First-principles data

rhombohedral Ag1 Sc1 Se2 [R3m, #160] by MACE-MPA-0 (machine-learned potential) → formation energy -1.10 eV per atom
full-Heusler Ba2AuSb by r2SCAN → lattice constant a 8.265 angstrom, ρ_calc 6.980 g cm⁻³, avg. NN distance rNN 3.579 angstrom, shortest bond length from Ba to its first coordination sphere 3.579 angstrom, first-shell Ba bond distance (max.) 3.579 angstrom
orthorhombic ordered Cs0.25Rb0.25Li0.5I [Imm2, #44], under biaxial strain of +2% in the (100) plane by rSCAN → atomic volume 42.9 Å³/atom
monoclinic Hf1 O8 Sn3 [C2/m, #12] by PBEsol → wavenumber of the lowest-lying optical phonon at the Brillouin zone centre (negative if imaginary) 89.92 cm^-1, κl,avg (300 K) 22.88 W/mK, average lattice thermal conductivity of the isotopically pure crystal at 300 K 23.46 W/mK
CdAlSiN3 [P21], +1.5% biaxial strain in the (100) plane by r2SCAN (remark: without LO-TO splitting) → highest Γ-point phonon frequency 890 cm^-1
tetragonal Mg2 Sn1 Ti1 [P4/mmm, #123] by PBEsol → Debye characteristic temperature from elastic data 404.9 K
Hf2ZrC2 [R-3m] by PET-OMAD-S (machine-learned potential) → atomic volume 14.9 Å³/atom
Cu3VS3Se [R3m] by PBEsol → wavenumber of the lowest-lying optical phonon at the Brillouin zone centre (negative if imaginary) 88.20 cm^-1, mean high-frequency relative permittivity 7.915, κl,avg (300 K) 10.71 W/mK, lattice thermal conductivity perpendicular to the c axis at 300 K 10.20 W/mK, lattice thermal conductivity κL along c at 300 K 11.73 W/mK, average lattice thermal conductivity of the isotopically pure crystal at 300 K 11.00 W/mK
tetragonal Ge1 Mg2 P4 Pb1 [I-4, #82], in the Mg2PbGeAs4 lattice by r2SCAN → wavenumber of the lowest-lying optical phonon at the Brillouin zone centre (negative if imaginary) 88.14 cm^-1
tetragonal As1 Au4 Bi1 In2 [I4/mmm, #139] by PBEsol (remark: doubtful) → DOS within ~0.2 eV of EF 0.473 states/eV per atom
hexagonal C2 In1 Pd1 Ti4 [P-6m2, #187] by HSE03 → atomic volume 13.9 Å³/atom
trigonal Sn1 Te4 Zr1 [P3m1, #156] by HSE06+D3(BJ) → formation energy -0.58 eV per atom
orthorhombic Ag2 F5 In1 [Immm, #71] by PBEsol (remark: doubtful) → static dielectric constant 12.1
Ba3In2O6 [I4/mmm] by r2SCAN → static dielectric constant 22.2
tetragonal Ga1 Li1 O4 Zn2 [I-42m, #121] by HISS → computed minimum vertical band gap 4.590 eV, mh* (harmonic average over directions) 0.940 m0
Sc3Pd2Zn [P4/mmm] by r2SCAN → basal-plane resistivity due to electron-phonon scattering at 300 K 15.08 uOhm cm, phonon-limited resistivity along the c axis at 300 K 32.35 uOhm cm, electron-phonon coupling strength λ 0.350, mean free path le of conduction electrons at 300 K 6.235 nm
monoclinic La2 Na1 O6 Ru1 [C2/m, #12] by PBEsol (remark: not the ground state) → mh* (harmonic average over directions) 2.137 m0, polycrystalline shear modulus in the Voigt-Reuss-Hill approximation 28.83 GPa, isotropic Young's modulus in the Voigt–Reuss–Hill (VRH) scheme 78.97 GPa, maximum local spin moment 1.640 μ_B, ν (Hill average) 0.369, longitudinal sound speed in the polycrystalline material 4.686 km/s [expt.: La2 Na1 O6 Ru1 (monoclinic double perovskite, P21/c): ordered moment 1.87 μB (for Ru, 4 K, neutron powder diffraction)]
PdCu2 [C2/m], at 8 GPa by PBEsol → wavenumber of the lowest-lying optical phonon at the Brillouin zone centre (negative if imaginary) 119.5 cm^-1
hexagonal Al1 Cu1 [P6/mmm, #191] by SOGGA → formation energy -0.12 eV per atom [expt.: Al1 Cu1 (C2/m): formation enthalpy -9.8 kcal/mol (298 K)]
rhombohedral ordered In0.5Ga0.5S [R3m, #160], under uniaxial strain of -1% in the [0001] direction by LDA → atomic volume 22.5 Å³/atom
rhombohedral As1 Br1 Se1 [R3m, #160] by rev-vdW-DF2 → formation energy -0.41 eV per atom
tetragonal Fe5 Ga2 Ni1 [I4/mmm, #139], under biaxial strain of -1% in the (100) plane by PBEsol → DOS within ~0.2 eV of EF 0.758 states/eV per atom, spin polarisation near the Fermi level -33.72 %, maximum local spin moment 2.352 μ_B, energy difference ΔE with respect to the unstrained lattice 3.001 meV atom⁻¹, mean biaxial stress (tension positive) -4.170 GPa
TaCr7 [I4/mmm] by PBEsol (remark: without LO-TO splitting) → highest Γ-point phonon frequency 332 cm^-1
monoclinic C1 Ge1 Si6 Sn4 [C2, #5] by LDA (remark: doubtful: it includes the strain energy of another functional's geometry) → ΔH_mix relative to Si3GeSn2 (Imm2) and Si3CSn2 (Imm2) -28.77 meV atom⁻¹